Computed values

At the r²SCAN+D3(BJ) level, TiSn4 (Cmmm) shows an elastic Debye temperature of 266.3 K.
At the PBEsol level, rhombohedral InKI₃ (R3̄) (remark: without LO-TO splitting) shows a highest zone-center phonon frequency of 121 cm⁻¹.
At the r2SCAN level, RhAs (Pnma) (+1.6% uniaxial strain along [001], other dimensions held) shows a mean distance to the nearest neighbour of 2.428 Å, a shortest distance from As to its first shell of neighbours of 2.428 Å and a longest distance from As to its first shell of neighbours of 2.672 Å.
According to PBEsol, tetragonal PdSc₂Sb₃ (P4̄m2) has a volume of 22.0 Å³ per atom.
According to HSE06, hexagonal lanthanum yttrium oxide (LaYO₃) (P6̄m2) (-0.8% biaxial strain in the (0001) plane) has a strain normal to the (0001) plane of 0.232 %.
At the PBEsol level, trigonal InCdRbCl₆ (P312) (remark: doubtful) shows a hole mass (harmonic mean over directions) of 5.998 m_e.
According to PBEsol, monoclinic Cr₂Sc₂CSi₂ (C2/m) (at 4 GPa) has a density of states within about 0.2 eV of the Fermi level of 0.374 states/eV per atom.
When SnO2 (P42/mnm) is measured, the volume is 11.92 Å³/atom (diffraction). According to r2SCAN, rutile stannic oxide has a volume of 12.1 Å³ per atom.